Calculated properties

Cd2ZnSeTe2 in Imm2, (010) surface, 8.8 Å film
functional: PBE0@PBE
ionization potential (IP): 6.08 eV

As1 In4 Sb3 in P-43m, no. 215
functional: revPBE
energy relative to the composition-weighted average of InSb and InAs in their F-43m forms: 15.06 meV per atom

beryllium yttrium tantalum silicide (Be$_2$YTaSi$_2$) in P-3m1, no. 164, neutral vacancy on the Ta sublattice, 24-atom host supercell, chemical potentials taken from the elemental phases
functional: GGA-PBEsol
formation energy E$_f$: 3.00 eV

rutile (titanium(IV) oxide), (100) surface, film thickness 9.2 Å
functional: r²SCAN
remark: doubtful: it includes the strain energy of another functional's geometry
surface energy γ: 0.96 J m-2
experimental value: TiO2 (rutile, P42/mnm): mean surface energy 2.2 J/m² (calorimetry)

Mg5 S4 Te1(100) slab in I-4m2, no. 119, film thickness 6.2 Å
functional: LDA
remark: doubtful: it includes the strain energy of another functional's geometry
surface energy γ: 0.68 J m-2

zinc-blende niobium(III) nitride in F-43m, no. 216
functional: LDA
calculated bandgap: 0.00 eV
experimental value: NbN (Fm-3m): band gap 0 eV (a metal, no gap)

Nb1 P1 S1(001) slab in Immm, no. 71, film thickness 6.0 Å
functional: optB88-vdW
workfunction: 5.32 eV

Pd$_3$CuSn$_4$ intermetallic in P-3m1, no. 164
functional: r²SCAN+D3(BJ)-ATM
cell volume per atom: 19.5 A^3/atom

bismuth selenide iodide in Pnma, no. 62
functional: rev-vdW-DF2
remark: doubtful
hole effective mass (harmonic mean over directions): 0.604 mₑ

MoAlB MAB phase(001) slab in Cmcm, no. 63, film thickness 7.7 Å
functional: WC
density of states within about 0.2 eV of the Fermi energy: 0.500 states/eV per atom

As1 In3 P1 Sb1 in Cm, no. 8
functional: PET-MAD-S 1.6 (machine-learned potential)
wavenumber of the lowest-lying optical phonon at the Brillouin zone centre (negative if imaginary): 48.51 cm⁻¹

L12 Fe3Ni in Pm-3m, (111) surface, 8.3 Å film
functional: WC
remark: doubtful: it includes the strain energy of another functional's geometry
surface energy γ: 2.43 J m-2

rock-salt magnesium monoxide(110) slab, film thickness 22.3 Å
functional: rigid-ion Morse (force field)
surface energy γ: 2.02 J m-2
experimental value: MgO (Fm-3m): mean surface energy 1.2 J/m² (approximate)

CdAl$_4$ intermetallic in R-3m, no. 166
functional: revPBE
remark: doubtful
density of states within about 0.4 eV of the Fermi energy: 0.371 states/eV per atom

anatase-type zirconium(IV) oxide(110) slab, film thickness 4.2 Å
functional: GGA-PBE
EA: 2.57 eV
experimental value: ZrO2 (phase not stated): electron affinity 2.5 eV

hafnium tantalum carbide (Hf$_2$Ta$_3$C$_5$) in Immm, no. 71
functional: WC
density of states within about 0.2 eV of the Fermi energy: 0.294 states/eV per atom